{"compound": "tetragonal MoRu₅Ga₄ intermetallic", "space_group": "P4/mmm", "method": "DFT (r2SCAN)", "400–700 nm absorption cross section per volume of a sphere in water in the small-particle limit [μm²/μm³]": 12, "700–1350 nm absorption cross section per volume of a sphere in water in the small-particle limit [μm²/μm³]": 6.9}
{"compound": "kagome-staircase nickel orthovanadate", "method": "r2SCAN+U", "linear pressure coefficient of E_g [meV/GPa]": -16.4, "calculated hydrostatic deformation potential of the gap (dE_g/dlnV) [eV]": 2.32, "volume dependence of the magnetic moment, ∂ln m/∂ln V": 0.09, "B [GPa]": 142, "lab value": "bulk modulus 143 GPa (powder, high-pressure X-ray diffraction to 7.6 GPa)"}
{"compound": "monoclinic thallium strontium uranium selenide (Tl₃Sr₂USe₆)", "space_group": "C2/m", "method": "r2SCAN+rVV10", "B_0 [GPa]": 36}
{"compound": "La2Ga6Al", "space_group": "P-3m1", "method": "DFT (r2SCAN)", "hyperbolic window width [eV]": 0.00, "average interband ε₂ between 800 and 2500 nm": 50}
{"compound": "rhombohedral Sc₈CAs₃Te₄", "space_group": "R3̄m", "method": "DFT (r2SCAN)", "electric field gradient (EFG) V_zz at carbon nuclei [×10²¹ V/m²]": 0.10, "EFG asymmetry parameter η at the C site": 0.00, "electric field gradient (EFG) V_zz at arsenic nuclei [×10²¹ V/m²]": -1.21, "EFG asymmetry parameter η at the As site": 0.81, "abs(C_Q) for As [MHz]": 9.13, "highest NQR transition frequency for As [MHz]": 5.04}
{"compound": "monoclinic calcium yttrium rhodium germanide (CaYRhGe₂)", "space_group": "C2/m", "method": "DFT (r2SCAN)", "avg. Bader charge (Ca) [e]": 1.35, "avg. Bader charge (Y) [e]": 1.67, "avg. Bader charge (Rh) [e]": -1.05, "avg. Bader charge (Ge) [e]": -0.98}
{"compound": "Zr3Ru2Cu", "space_group": "P4/mmm", "method": "DFT (r2SCAN)", "avg. Bader charge (Zr) [e]": 1.48, "avg. Bader charge (Ru) [e]": -1.61, "avg. Bader charge (Cu) [e]": -1.20}
{"compound": "Ca3Ta2O8", "space_group": "Cmce", "method": "DFT (r2SCAN)", "cohesive energy including spin-orbit coupling [eV per atom]": 6.62}